Computed values

Formula; Space group; Functional; Remark; Formation energy [eV/atom]; lab value
CuInS2; P3m1; PBE+D3; -; -0.51; CuInS2 (I-42d): formation enthalpy -222 kJ/mol (give or take 0.034, from 902 to 1,110 K, by Knudsen-cell mass spectrometry)
Sc10Ge3Si3; P-62m; rev-vdW-DF2; doubtful: it includes the strain energy of another functional's geometry; -0.83; -
trigonal LiZnAlF6; #163; SevenNet-0 (machine-learned potential); -; -2.98; -
rhombohedral Ce2SbBi; #166; GGA-PBEsol; -; -0.85; -
tetragonal Sn2HfRuO6; #87; GGA-PBEsol; -; -1.78; -
monoclinic Cd5PbS6; #8; PET-OMat-S (machine-learned potential); -; -0.58; -
TaNb2C3; P-3m1; PET-MAD-S 1.6 (machine-learned potential); -; -0.71; -
tetragonal LaGaO3; #140; SevenNet-0 (machine-learned potential); -; -2.70; -
InGaNAs; P3m1; PBE+D3; doubtful: it includes the strain energy of another functional's geometry; 0.19; -
tetragonal TiTaRuCu; #99; GGA-PBEsol; doubtful: it includes the strain energy of another functional's geometry; -0.24; -
rock-salt NaF; -; GGA-PBEsol; -; -2.70; formation enthalpy -575.4 kJ/mol (298 K)
NdGdV2O6; P4/mmm; GGA-PBE; -; -2.78; -
tetragonal Sr2TiSnO6; #123; GGA-PBEsol; -; -2.79; -
tetragonal ordered Na0.5Li0.5ScSe2; #123; LDA; doubtful: it includes the strain energy of another functional's geometry; -1.45; -
tetragonal LaInPb; #109; PET-OMat-S (machine-learned potential); -; -0.37; -
rhombohedral ordered Al1.5Ga0.5O3; #155; MACE-MPA-0 (machine-learned potential); -; -2.86; -
monoclinic Li2AuAl3O6; #12; SevenNet-l3i5 (machine-learned potential); -; -2.35; -
tetragonal YAu4Al8; #139; LDA; doubtful: it includes the strain energy of another functional's geometry; -0.37; -
tetragonal HgSiF6; #123; PBE+D3(BJ); -; -2.04; -
orthorhombic ZrTi2NbN4; #65; GGA-PBEsol; -; -1.72; -
monoclinic ordered Sn0.5Si0.5O2; #5; SevenNet-0 (machine-learned potential); -; -2.08; -
Mn2NiCo; Pmm2; PET-OMat-S (machine-learned potential); -; 0.05; -
cubic Ni3O4; #227; GGA-PBEsol; -; -0.86; -
rhombohedral Sr3InCrO6; #167; PBE+U; -; -2.75; -